Simulation summary

| Compound | Space group | System | Method | Remark | Result | measured |
|---|---|---|---|---|---|---|
| Ta₅Fe | Cmmm, #65 | alternating spin-up and spin-down (110) planes | DFT (PBEsol) | - | net magnetization 0.00 μ_B/atom | - |
| Cu₃AgO₄ | Pmmm, #47 | - | DFT (r2SCAN) | doubtful: the average over energy may be far from the value at the Fermi level itself, and can even change the other way | density of states N(E) averaged over approximately EF ± 0.4 eV 0.524 states/eV per atom | - |
| ZrTiSi | Pnma, #62 | - | DFT (r2SCAN) | - | volumetric mass density 5.231 g/cm3; nearest-neighbor distance averaged over all atoms 2.659 Å; a-axis length 6.895 Å; b 3.760 Å; lattice parameter c 8.189 Å; average distance from the Ti site to its 4 nearest neighbors 2.622 Å | - |
| CIN | P4/nmm | - | r²SCAN+D3(BJ) | - | atomic volume 27.2 A^3/atom | - |
| LiCdInSe₃ | Cm, #8 | (010) in-plane biaxial strain of +1% | DFT (r2SCAN) | doubtful | hole effective mass mh* harmonically averaged over directions 0.466 m₀ | - |
| Sc₂Ge₂Se₇ | C2/m, #12 | - | DFT (PBEsol) | - | atomic volume 26.4 A^3/atom | - |
| Fe₆CdSi | R-3m, #166 | NM calculation | DFT (PBEsol) | - | density of states N(E) averaged over approximately EF ± 0.2 eV 1.940 states/eV per atom; total energy with respect to the ferromagnetically initialised solution 249.4 meV per Fe atom | - |
| Sr₂LuAsO₆ | C2/m, #12 | cell parameters taken from Sr₂LuSbO₆ | DFT (r2SCAN) | - | compression modulus 110 GPa | - |
| NaBiHf2O6 | C2/m | - | MACE-MPA-0 (machine-learned potential) | - | atomic volume 17.6 A^3/atom | - |
| YbVO4 | I41/amd | - | hybrid DFT (HSE06) | 4f levels left out | calculated Eg^dir 4.537 eV; arithmetic mean of the Voigt and Reuss shear moduli 60.48 GPa; Hill-averaged Young's modulus 160.4 GPa; C11 275.8 GPa; C12 58.97 GPa; C13 97.87 GPa | optical gap = 3.79 eV (at an unstated temperature, by optical absorption, on a single crystal) |
| Ba₂RhPdSn₄ | Amm2, #38 | at 3 GPa | DFT (r2SCAN) | - | longest Sn–neighbour distance in the first coordination sphere 3.154 Å; relative volume variation -4.822 % | - |
| Ca₂ScTaO₆ | Fm-3m, #225 | cell parameters taken from Ca₂ScBiO₆ | DFT-LDA | - | calculated Eg^dir 2.988 eV | - |